Computed values

RuB in P-6m2 by DFT-r2SCAN → bulk modulus 324 GPa [measured: bulk modulus 261 GPa (powder)]
SnY<sub>2</sub>CaO<sub>6</sub> in R3 by B3PW91 → calculated smallest direct gap 5.799 eV
HfTlCsF<sub>6</sub> in P312 by DFT-r2SCAN (remark: doubtful: two programs disagree under PBEsol) → lattice constant c 5.591 Å
ordered Hf<sub>0.5</sub>Ti<sub>2.5</sub>Fe<sub>2</sub>Ni in I4/mmm by PET-OMat-S (machine-learned potential) → bulk modulus 160 GPa
CrAs<sub>2</sub> in P6<sub>3</sub>/mmc by PET-OMat-S (machine-learned potential) → lowest optical phonon at the zone centre (negative if imaginary) 52.69 cm⁻¹
Al<sub>2</sub>CaSe<sub>4</sub> in I-42m by PET-OMAD-S (machine-learned potential) → formation energy -1.07 eV per atom
Y2In in P63/mmc, +1.2% uniaxial strain along [1-100] by PET-OMat-S (machine-learned potential) → lowest optical phonon at the zone centre (negative if imaginary) 62.33 cm⁻¹
ordered Hg<sub>0.5</sub>Zn<sub>0.5</sub>Se<sub>0.75</sub>S<sub>0.25</sub> in C2 by Stillinger-Weber (force field) → volume 24.6 Å³ per atom
VMoC<sub>2</sub> in P6<sub>3</sub>/mmc by DFT-r2SCAN → volume 9.8 Å³ per atom
Zn<sub>5</sub>Ag<sub>3</sub> in Cmmm by DFT-r2SCAN → density 8.875 g/cm³, mean distance to the nearest neighbour 2.706 Å, lattice constant a 7.417 Å, lattice constant b 8.021 Å, lattice constant c 4.092 Å, mean distance from the Ag site to its first shell of neighbours 2.825 Å
ordered Mg<sub>0.4</sub>Cd<sub>0.4</sub>Hg<sub>0.2</sub>Te in R3m by DFT (LDA) (remark: doubtful: it includes the strain energy of another functional's geometry) → formation energy -0.49 eV per atom
MoZnO<sub>4</sub> in P2/c, -1.5% biaxial strain in the (100) plane by DFT-HSE06 → calculated band gap 3.75 eV [measured: unstrained MoZnO4 (wolframite, P2/c): band gap 3.22 eV]
Ba3SrZnAu in Pmm2 by MACE-MPA-0 (machine-learned potential) → shear modulus (Hill average) 6.74 GPa, Young's modulus (Hill average) 18.04 GPa, highest zone-centre vibration of the computed cell 101.7 cm⁻¹, Poisson's ratio (Hill average) 0.339, longitudinal speed of sound in a polycrystal 2.393 km/s, transverse speed of sound in a polycrystal 1.181 km/s
AlMgBa in I4/mmm, -1% uniaxial strain along [110] by DFT-r2SCAN → volume 31.9 Å³ per atom
AuPt<sub>3</sub>Mg<sub>4</sub>Sb<sub>4</sub> in P-43m by PET-OMAD-S (machine-learned potential) → transverse speed of sound in a polycrystal 1.985 km/s, elastic Debye temperature 240.0 K
Cu<sub>2</sub>Au<sub>5</sub>Hg in I4/mmm by DFT-PBEsol → formation energy 0.00 eV per atom